First-principles data

We ran DFT (LDA) on GeSi2O6 [C222] ((100) in-plane biaxial strain of +2%) and found that its m_e* is 0.64 mₑ.
When FeK2C2O6 [Fdd2] is calculated with DFT-r2SCAN, the magnetization M is 0.00 Bohr magnetons per atom.
We ran RPBE on an atomically thin sheet of WSSe and found that its electron affinity (EA) is 3.48 eV.
We ran PBE0 on hexagonal La2O2S ((0001) in-plane biaxial strain of +1.5%) and found that its computed bandgap is 4.93 eV.
We ran DFT-PBEsol on Ta2Al3N3O4 [I-4m2] and found that its formation energy from the elements is -1.44 eV/atom.
When NbP [Fm-3m] is calculated with DFT-PBE, the DOS within ~0.2 eV of E_F is 0.735 states/eV per atom.
When AlCuAg [I4mm] (16 GPa) is calculated with DFT-r2SCAN, the a-axis length is 3.018 angstrom, the cell parameter along the c axis is 8.541 angstrom, the theoretical density is 8.471 g/cm^3, the average nearest-neighbor distance is 2.513 angstrom and the average distance from the Al site to its 10 nearest neighbors is 2.609 angstrom.
When GeSi3 [R3m] ((0001) in-plane biaxial strain of -2%) is calculated with DFT-PBEsol, the ε_zz (z normal to the (0001) plane) is 0.930 %.
We ran DFT-PBEsol on GaBAsSb [P3m1] and found that its formation energy from the elements is 0.22 eV/atom.
As measured, unstrained AlAs (F-43m) has a band gap of 2.16 eV. When WZ AlAs ((10-10) in-plane biaxial strain of -1%) is calculated with DFT-PBEsol, the computed bandgap is 1.51 eV.
When Mg2GeSiO6 [Cc] is calculated with DFT-r2SCAN, the a-axis length is 10.29 angstrom, the cell length b is 8.823 angstrom, the cell parameter along the c axis is 5.388 angstrom, the theoretical density is 3.612 g/cm^3, the average nearest-neighbor distance is 1.740 angstrom and the lattice angle β of the conventional cell is 112.7 °.
When Mo3WTe8 [Pmm2] is calculated with DFT-r2SCAN (remark: doubtful), the directionally averaged hole effective mass (harmonic mean) is 1.320 mₑ.